Calculated properties

## hexagonal BN
DFT-HSE06 results
calculated lowest direct band-gap energy E_dir: 4.811 eV
experimental value: BN (hexagonal (h-BN), P63/mmc): smallest direct gap 6.4 eV (film, 300 K, photocurrent spectroscopy)

## ZrSiC2 (R3m)
LAK results
calculated lowest direct band-gap energy E_dir: 1.210 eV

## SnPbSe2 (R-3m), in the unit cell of PbSnS2
DFT-HSE06 results
remark: doubtful: the gap is so narrow that the bands may be crossed or inverted
calculated lowest direct band-gap energy E_dir: 0.124 eV

## Sb2S3 (R-3m)
GW (G₀W₀@PBEsol) results
calculated lowest direct band-gap energy E_dir: 0.393 eV
experimental value: Sb2S3 (Pnma): smallest direct gap 1.72 eV (single crystal, optical absorption)

## ZnSiN2 (R3m), biaxially strained by +2.4% in the (0001) plane, cell otherwise fixed
DFT-PBEsol results
calculated lowest direct band-gap energy E_dir: 0.439 eV

## TiHfO4 (Cmmm), +0.8% biaxial strain in the (001) plane
DFT-HSE06 results
calculated lowest direct band-gap energy E_dir: 3.850 eV

## SnHfO4 (Cmmm)
HSE06@PBE results
calculated lowest direct band-gap energy E_dir: 4.179 eV

## NaInS2 (R-3m), +2% biaxial strain in the (0001) plane
DFT-PBEsol results
calculated lowest direct band-gap energy E_dir: 1.988 eV

## ferroelectric orthorhombic ZrO2, biaxial ε∥ = -0.5%, (001) plane
TPSS results
calculated lowest direct band-gap energy E_dir: 4.135 eV
experimental value: unstrained ZrO2 (monoclinic, P21/c): smallest direct gap 5.3 eV (electron energy loss spectroscopy)

## GeSi2O6 (C2), -3% uniaxial strain along [100], other dimensions held
PBE0@PBE results
calculated lowest direct band-gap energy E_dir: 7.322 eV

## TaBiPb2O6 (Amm2), biaxial ε∥ = -0.75%, (001) plane
DFT-PBE results
calculated lowest direct band-gap energy E_dir: 1.860 eV

## Pb2ZrTiO6 (P4/mmm), at 5 GPa, started as Cmmm
DFT-HSE06 results
calculated lowest direct band-gap energy E_dir: 3.353 eV
enthalpy relative to the P4/mmm phase: 0.000 meV per atom

## PbCdO2, 2D sheet
DFT-PBEsol results
calculated lowest direct band-gap energy E_dir: 2.853 eV

## Pb2SnSe2Te (P3m1)
DFT-HSE06 results
calculated lowest direct band-gap energy E_dir: 0.441 eV

## ZnMg3F8 (Pmmm)
HSE06@PBE results
calculated lowest direct band-gap energy E_dir: 8.104 eV

## SnZn4SiO8 (I-4), biaxial ε∥ = -1%, (110) plane
HSE06@PBE results
calculated lowest direct band-gap energy E_dir: 3.647 eV

## YScAlN3 (P3m1), -1.6% biaxial strain in the (10-10) plane
mBJ results
calculated lowest direct band-gap energy E_dir: 2.290 eV

## ideal beta-cristobalite GeO2 (Fd-3m)
DFT-PBE results
calculated lowest direct band-gap energy E_dir: 2.946 eV
experimental value: GeO2 (rutile, P42/mnm): band gap 4.68 eV (10 K, optical absorption)

## GaIn2Sc2N5 (R3m), biaxial ε∥ = +1.5%, (0001) plane
DFT-PBEsol results
calculated lowest direct band-gap energy E_dir: 1.909 eV

## Bi4SnTe7 (P-3m1), biaxial ε∥ = -0.75%, (0001) plane
rev-vdW-DF2 results
calculated lowest direct band-gap energy E_dir: 0.344 eV

## B1 SrTe
HSE06@PBE results
calculated lowest direct band-gap energy E_dir: 3.229 eV
experimental value: smallest direct gap 3.6 eV (optical spectroscopy)

## MgZnSSe (P3m1)
HSE06@PBE results
calculated lowest direct band-gap energy E_dir: 2.873 eV

## AlInN2 (R-3m), biaxial ε∥ = +0.5%, (0001) plane
HSE06@PBE results
calculated lowest direct band-gap energy E_dir: 3.462 eV
experimental value: Al0.5In0.5N (alloy, wurtzite, P63mc): optical gap 2.56 eV (film, sputtered on sapphire, degenerate n-type 10^20-10^21 cm-3, Burstein-Moss shifted)

## Bi2Te2S, sheet, +3.6% uniaxial strain along a shortest lattice vector
DFT-HSE06 results
calculated lowest direct band-gap energy E_dir: 1.494 eV

## ZrGeO4 (P-4m2)
LAK results
calculated lowest direct band-gap energy E_dir: 1.870 eV

## WS2 (P63/mmc)
LDA (VWN) results
calculated lowest direct band-gap energy E_dir: 1.808 eV
experimental value: smallest direct gap 1.97 eV (spectroscopic ellipsometry)

## Al12As9SbP2 (Pm)
HSEsol results
calculated lowest direct band-gap energy E_dir: 1.898 eV

## AgBaF3 (Pm-3m)
HSE06@PBE results
calculated lowest direct band-gap energy E_dir: 4.080 eV

## NbTaAg2O6 (R3)
PBE0@PBE results
calculated lowest direct band-gap energy E_dir: 4.751 eV

## HfSiC2 (P3m1)
GW (G₀W₀@PBE) results
calculated lowest direct band-gap energy E_dir: 1.331 eV

## CdKCO3F (P-6m2)
PBEsol+D3(BJ) results
calculated lowest direct band-gap energy E_dir: 1.624 eV
experimental value: optical gap 5.11 eV (powder, diffuse reflectance)

## PbSbAsO6 (P312), biaxial ε∥ = -1%, (0001) plane
HSE06@PBE results
calculated lowest direct band-gap energy E_dir: 3.757 eV